trigonal NiTcBr6 (No. 162), neutral Br self-interstitial (Br_i), vs. pure elements, 24 atoms/cell
functional: MACE-MPA-0 (machine-learned potential)
remark: doubtful: it includes the strain energy of another functional's geometry
defect formation enthalpy ΔHf: 1.65 eV

tetragonal Ba2Au7Bi (No. 115), Pb on the Bi site (PbBi), 1/4 substitution
functional: DFT-r2SCAN
substitutional energy: 0.01 eV

monoclinic In3Al2P3Sb2 (No. 8), (010) surface plane, 4.2 Å thick film
functional: DFT-PBEsol
γ_surf: 0.51 J m-2

tetragonal CrBr2 (chromium(II) bromide) (No. 136), (001) surface plane, 9.4 Å thick film
functional: r2SCAN+rVV10
conduction band minimum below the vacuum level: 4.80 eV

tetragonal WVO4 (No. 109), (110) surface plane, 4.7 Å thick film
functional: DFT-PBEsol
largest local magnetic moment (spin contribution): 0.983 μ_B

high-pressure uranium trioxide
functional: DFT-r2SCAN
atomic volume: 13.5 Å³ per atom
lab value: UO3 (Pm-3m): volume 17.82 Å³/atom (diffraction)

triclinic Sc6SbAs3S2 (No. 2), W on the Sc site (WSc) (next to 3 As, 2 S and 1 Sb), 1/18 substitution
functional: DFT-r2SCAN
remark: doubtful: the result may have an error that comes from the set-up or the analysis
⟨d⟩ from the doped site to its 6 NNs: 2.722 Å

Mg2Si (P-62m), (10-10) surface, 18.2 Å film
functional: DFT-HSE06
calculated energy band gap: 0.00 eV
lab value: bulk Mg2Si (antifluorite, Fm-3m): band gap 0.77 eV (0 K)